Simulation summary

- Ta2AsP in P-6m2, (11-20) surface, 10.0 Å film: DFT-r2SCAN surface energy per unit area 2.4 J m⁻²
- TiSi, slab model of the (010) surface, about 10 Å thick, with zirconium in place of the outermost titanium: DFT (LDA) mean nearest-neighbor separation 2.612 Å, distance between the outermost atomic planes 8.822 Å, minimum distance d_min from a substitution site to any atom in the rest of the slab 2.628 Å
- Ti₉Se₂(010) surface in Pbam, 7.7 Å thick: DFT-PBEsol mean nearest-neighbor separation 2.653 Å, film thickness measured between the outermost atomic centers 6.173 Å, smallest interatomic separation 2.605 Å
- ZrHfO₄ in I-4m2: GLLB-SC average electron effective mass 0.82 m0
- ZnCdTe₂(110) surface in I-42d, 8.9 Å thick: DFT-PBEsol mean nearest-neighbor separation 2.645 Å, film thickness measured between the outermost atomic centers 7.340 Å, smallest interatomic separation 2.580 Å
- kyanite (Al₂SiO₅), Ga_Al defect (site 2 of 4), 1 of 8 replaced: DFT-r2SCAN a-axis length 5.598 Å, lattice constant b 7.150 Å, cell parameter along the c axis 7.877 Å, average distance from the impurity site to the 6 nearest atoms 1.976 Å, change in cell volume per atom 1.230 %
- Al₄GaP₃As₂(100) surface in Imm2, 4.0 Å thick: DFT-PBE EA 3.7 eV
- ferroelectric TaLiO₃: DFT-PBEsol mean atomic volume 11 Å³ per atom; vs measured: volume = 10.57 Å³/atom (293 K, diffraction)
- ZnCdAl4O8 in F-43m, neutral H interstitial, 28-atom cell, from the pure elements: DFT-PBE E_f 2.9 eV
- Cu₂Na₂TeO₆ in C2/m: PBE0+D3(BJ)-ATM calculated largest Eg near the Fermi energy 4.687 eV, calculated gap between the highest occupied and lowest unoccupied levels 4.687 eV, maximum local spin moment 0.737 Bohr magnetons
- SrSO₃(010) surface in P2₁/m, 7.9 Å thick: DFT-r2SCAN EA 1.4 eV
- Al₂YLaO₆ in Imm2, Sr_La defect, 1 of 4 replaced: PET-OMAD-S (machine-learned potential) energy of substitution -0.3 eV